{"compound": "fcc Ir", "method": "DFT-PBE", "lattice constant a [angstrom]": 3.872, "crystal density [g/cm^3]": 21.99, "average nearest-neighbor distance [angstrom]": 2.738, "mean bond length at the Ir site for 12-fold coordination [angstrom]": 2.738, "experimental value": "a = 3.839 Å (293 K), density 22.65 g/cm³ (ccp, 293 K)"}
{"compound": "Cd₂AsI", "system": "nanosheet, two layers, turned 180°, I over a hollow", "method": "PBE+D3(BJ)", "lattice constant a [angstrom]": 4.501, "average nearest-neighbor distance [angstrom]": 2.689, "height difference Δz between the highest and lowest atoms [angstrom]": 11.39, "centre-to-centre interlayer spacing [angstrom]": 7.264}
{"compound": "tetragonal LaGeSn", "space_group": "I4̄m2, #119", "method": "DFT-PBE", "lattice constant a [angstrom]": 4.335, "lattice constant c [angstrom]": 17.76, "crystal density [g/cm^3]": 6.573, "average nearest-neighbor distance [angstrom]": 2.885, "mean bond length at the La site for 12-fold coordination [angstrom]": 3.492}
{"compound": "InGaSSe", "system": "nanosheet, two layers, turned 180°, Se over In", "method": "r2SCAN+D3(BJ)", "lattice constant a [angstrom]": 3.805, "average nearest-neighbor distance [angstrom]": 2.491, "height difference Δz between the highest and lowest atoms [angstrom]": 13.11, "centre-to-centre interlayer spacing [angstrom]": 8.147}
{"compound": "SbBiSeTe₂", "system": "nanosheet, two layers, turned 180°, Te over Te", "method": "PBE+D3(BJ)", "lattice constant a [angstrom]": 4.215, "average nearest-neighbor distance [angstrom]": 3.010, "height difference Δz between the highest and lowest atoms [angstrom]": 18.16, "centre-to-centre interlayer spacing [angstrom]": 10.98}
{"compound": "Pd2GeSi", "space_group": "Pmn21", "method": "DFT-PBE", "lattice constant a [angstrom]": 3.463, "unit-cell edge length b [angstrom]": 5.823, "lattice constant c [angstrom]": 6.274, "crystal density [g/cm^3]": 8.232, "average nearest-neighbor distance [angstrom]": 2.496, "mean bond length at the Pd site for 10-fold coordination [angstrom]": 2.733}
{"compound": "tetragonal In₂GaAlSb₄", "space_group": "P4̄m2, #115", "method": "DFT (r2SCAN)", "lattice constant a [angstrom]": 4.492, "lattice constant c [angstrom]": 12.72, "crystal density [g/cm^3]": 5.262, "average nearest-neighbor distance [angstrom]": 2.722, "mean bond length at the Sb site for 4-fold coordination [angstrom]": 2.753}
{"compound": "TiGaAl2Sb4", "space_group": "P-4m2", "method": "DFT-PBE", "lattice constant a [angstrom]": 4.392, "lattice constant c [angstrom]": 12.71, "crystal density [g/cm^3]": 4.458, "average nearest-neighbor distance [angstrom]": 2.704, "mean bond length at the Sb site for 4-fold coordination [angstrom]": 2.711}
{"compound": "HfZrO4", "space_group": "Pc", "method": "DFT-PBE", "lattice constant a [angstrom]": 5.171, "unit-cell edge length b [angstrom]": 5.223, "lattice constant c [angstrom]": 5.352, "crystal density [g/cm^3]": 7.777, "average nearest-neighbor distance [angstrom]": 2.091, "cell angle beta (conventional cell) [deg]": 99.70}
{"compound": "VSSe", "system": "nanosheet, two layers, parallel, Se over V", "method": "PBE+D3(BJ)", "lattice constant a [angstrom]": 3.222, "average nearest-neighbor distance [angstrom]": 2.386, "height difference Δz between the highest and lowest atoms [angstrom]": 9.079, "centre-to-centre interlayer spacing [angstrom]": 6.013}
{"compound": "GeSb2STe3", "system": "sheet, two layers, parallel, Te over Sb", "method": "rev-vdW-DF2", "lattice constant a [angstrom]": 4.155, "average nearest-neighbor distance [angstrom]": 2.910, "height difference Δz between the highest and lowest atoms [angstrom]": 24.52, "centre-to-centre interlayer spacing [angstrom]": 13.87}
{"compound": "double perovskite Ba2MnWO6", "space_group": "Fm-3m", "method": "DFT-PBEsol", "lattice constant a [angstrom]": 8.176, "crystal density [g/cm^3]": 7.407, "average nearest-neighbor distance [angstrom]": 2.149, "mean bond length at the Ba site for 12-fold coordination [angstrom]": 2.893, "experimental value": "a = 8.187 Å (cubic double perovskite, 2 K, neutron powder diffraction)"}
{"compound": "MoSeTe", "system": "nanosheet, two layers, parallel, Te over a hollow", "method": "rev-vdW-DF2", "lattice constant a [angstrom]": 3.421, "average nearest-neighbor distance [angstrom]": 2.607, "height difference Δz between the highest and lowest atoms [angstrom]": 10.27, "centre-to-centre interlayer spacing [angstrom]": 6.784}
{"compound": "TiS₂", "system": "nanosheet, two layers, parallel, S over Ti", "method": "PBE+D3(BJ)", "lattice constant a [angstrom]": 3.362, "average nearest-neighbor distance [angstrom]": 2.412, "height difference Δz between the highest and lowest atoms [angstrom]": 8.685, "centre-to-centre interlayer spacing [angstrom]": 5.816}
{"compound": "hexagonal MgCu₂Sn", "space_group": "P6₃/mmc, #194", "method": "DFT-PBE", "lattice constant a [angstrom]": 4.495, "lattice constant c [angstrom]": 7.757, "crystal density [g/cm^3]": 6.610, "average nearest-neighbor distance [angstrom]": 2.568, "mean bond length at the Sn site for 14-fold coordination [angstrom]": 2.998}
{"compound": "ZrS₂", "system": "nanosheet, two layers, turned 180°, S over a deeper S", "method": "PBE+D3(BJ)", "lattice constant a [angstrom]": 3.638, "average nearest-neighbor distance [angstrom]": 2.557, "height difference Δz between the highest and lowest atoms [angstrom]": 8.737, "centre-to-centre interlayer spacing [angstrom]": 5.818}
{"compound": "orthorhombic FeCoB₂", "space_group": "Pmn2₁, #31", "method": "DFT-PBE", "lattice constant a [angstrom]": 2.992, "unit-cell edge length b [angstrom]": 5.314, "lattice constant c [angstrom]": 3.960, "crystal density [g/cm^3]": 7.196, "average nearest-neighbor distance [angstrom]": 1.960, "mean bond length at the Co site for 7-fold coordination [angstrom]": 2.112}
{"compound": "ZnIn₂S₄", "system": "nanosheet", "method": "PBE+D3(BJ)", "lattice constant a [angstrom]": 3.882, "average nearest-neighbor distance [angstrom]": 2.424, "height difference Δz between the highest and lowest atoms [angstrom]": 9.467}
{"compound": "trigonal ScInAlN₃", "space_group": "P3m1, #156", "method": "DFT-PBEsol", "lattice constant a [angstrom]": 3.122, "lattice constant c [angstrom]": 7.612, "crystal density [g/cm^3]": 5.913, "average nearest-neighbor distance [angstrom]": 2.171, "mean bond length at the Sc site for 6-fold coordination [angstrom]": 2.211}
{"compound": "tetragonal Sr₂TiRuO₆", "space_group": "P4/mmm, #123", "method": "DFT-PBE", "lattice constant a [angstrom]": 3.925, "lattice constant c [angstrom]": 7.965, "crystal density [g/cm^3]": 5.685, "average nearest-neighbor distance [angstrom]": 2.121, "mean bond length at the Sr site for 12-fold coordination [angstrom]": 2.789}
{"compound": "trigonal TiNbCN", "space_group": "P3m1, #156", "method": "DFT (r2SCAN)", "lattice constant a [angstrom]": 3.025, "lattice constant c [angstrom]": 5.270, "crystal density [g/cm^3]": 6.633, "average nearest-neighbor distance [angstrom]": 2.167, "mean bond length at the Ti site for 6-fold coordination [angstrom]": 2.171}
{"compound": "BiSbSe₃", "system": "nanosheet, two layers, turned 180°, Se over Bi", "method": "PBE+D3(BJ)", "lattice constant a [angstrom]": 4.068, "average nearest-neighbor distance [angstrom]": 2.861, "height difference Δz between the highest and lowest atoms [angstrom]": 16.56, "centre-to-centre interlayer spacing [angstrom]": 9.602}
{"compound": "antiperovskite ZnCNi₃", "method": "DFT-PBE", "lattice constant a [angstrom]": 3.774, "crystal density [g/cm^3]": 7.832, "average nearest-neighbor distance [angstrom]": 2.043, "mean bond length at the Ni site for 2-fold coordination [angstrom]": 1.887}
{"compound": "GeO2", "space_group": "I41/amd", "method": "DFT-PBEsol", "lattice constant a [angstrom]": 3.722, "lattice constant c [angstrom]": 9.107, "crystal density [g/cm^3]": 5.509, "average nearest-neighbor distance [angstrom]": 1.878, "mean bond length at the Ge site for 6-fold coordination [angstrom]": 1.895, "experimental value": "GeO2 (amorphous): density 3600 kg/m³, or 3.6 g/cm³"}
{"compound": "InGaSe2", "system": "sheet, two layers, turned 180°, Se over a hollow", "method": "PBE+D3(BJ)", "lattice constant a [angstrom]": 3.896, "average nearest-neighbor distance [angstrom]": 2.572, "height difference Δz between the highest and lowest atoms [angstrom]": 13.22, "centre-to-centre interlayer spacing [angstrom]": 8.105}
{"compound": "TaS₂", "system": "nanosheet, two layers, turned 180°, S over S", "method": "PBE+D3(BJ)", "lattice constant a [angstrom]": 3.306, "average nearest-neighbor distance [angstrom]": 2.469, "height difference Δz between the highest and lowest atoms [angstrom]": 9.632, "centre-to-centre interlayer spacing [angstrom]": 6.493}
{"compound": "AsSbSe₂Te", "system": "nanosheet", "method": "PBE+D3(BJ)", "lattice constant a [angstrom]": 3.950, "average nearest-neighbor distance [angstrom]": 2.769, "height difference Δz between the highest and lowest atoms [angstrom]": 6.960}
{"compound": "tetragonal InBSb₂", "space_group": "P4̄m2, #115", "method": "DFT (r2SCAN)", "lattice constant a [angstrom]": 4.095, "lattice constant c [angstrom]": 6.191, "crystal density [g/cm^3]": 5.903, "average nearest-neighbor distance [angstrom]": 2.486, "mean bond length at the In site for 4-fold coordination [angstrom]": 2.763}
{"compound": "InTe", "system": "nanosheet, two layers, turned 180°, Te over In", "method": "PBE+D3(BJ)", "lattice constant a [angstrom]": 4.307, "average nearest-neighbor distance [angstrom]": 2.824, "height difference Δz between the highest and lowest atoms [angstrom]": 14.41, "centre-to-centre interlayer spacing [angstrom]": 8.798}
{"compound": "InGaS₂", "system": "nanosheet, two layers, parallel, S over Ga", "method": "PBE+D3(BJ)", "lattice constant a [angstrom]": 3.727, "average nearest-neighbor distance [angstrom]": 2.447, "height difference Δz between the highest and lowest atoms [angstrom]": 12.87, "centre-to-centre interlayer spacing [angstrom]": 7.921}
{"compound": "Pt2CuAl", "space_group": "P4/mmm", "method": "DFT (LDA)", "lattice constant a [angstrom]": 3.911, "lattice constant c [angstrom]": 3.470, "crystal density [g/cm^3]": 15.04, "average nearest-neighbor distance [angstrom]": 2.614, "mean bond length at the Pt site for 12-fold coordination [angstrom]": 2.665}
{"compound": "WSSe", "system": "sheet, two layers, parallel, S over a hollow", "method": "PBE+D3(BJ)", "lattice constant a [angstrom]": 3.218, "average nearest-neighbor distance [angstrom]": 2.454, "height difference Δz between the highest and lowest atoms [angstrom]": 9.524, "centre-to-centre interlayer spacing [angstrom]": 6.262}